DFT results

Within SCAN, neutral antisite Na on the Li sublattice in ordered Na0.5Li0.5BeP (P-3m1) (54-atom cell) is found to have a calculated largest spacing between adjacent energy levels near the Fermi level of 1.881 eV and a calculated gap between the highest occupied and lowest unoccupied levels of 1.881 eV.
Within mBEEF, ThBaCs2S4 (P2/m) is found to have a calculated largest spacing between adjacent energy levels near the Fermi level of 2.806 eV and a calculated gap between the highest occupied and lowest unoccupied levels of 2.806 eV.
Ga2SnO4 (Ama2) was studied in HSE06, where its calculated largest spacing between adjacent energy levels near the Fermi level equals 4.156 eV and its calculated gap between the highest occupied and lowest unoccupied levels equals 4.156 eV.
Neutral antisite In on the Cu sublattice in InCuCl4 (I-4) (30-atom cell) was studied in HSE06, where its calculated largest spacing between adjacent energy levels near the Fermi level equals 2.882 eV and its calculated gap between the highest occupied and lowest unoccupied levels equals 2.882 eV.
When CuInSnS4 (alloy, Fd-3m) is measured, the band gap is 1.58 eV (80 K, photoluminescence). Within GW (G₀W₀@r2SCAN), CuInSnS4 (Imma) is found to have a calculated largest spacing between adjacent energy levels near the Fermi level of 0.954 eV and a calculated gap between the highest occupied and lowest unoccupied levels of 0.954 eV.
A neutral Cd-site vacancy (site 3 of 5) in ZnCd5STe5 (Pmm2) (24-atom cell) was studied in r2SCAN, where its calculated largest spacing between adjacent energy levels near the Fermi level equals 1.151 eV and its calculated gap between the highest occupied and lowest unoccupied levels equals 1.151 eV.
In replacing Lu in LuLiC2O6 (R-3) (1 in 4) was studied in HSE06, where its calculated largest spacing between adjacent energy levels near the Fermi level equals 6.024 eV and its calculated gap between the highest occupied and lowest unoccupied levels equals 6.024 eV.
P replacing N (site 2 of 2) in InTi4N3 (P63/mmc) (4.17% P) was studied in LC-ωPBE (remark: doubtful), where its calculated largest spacing between adjacent energy levels near the Fermi level equals 3.008 eV and its calculated gap between the highest occupied and lowest unoccupied levels equals 3.008 eV.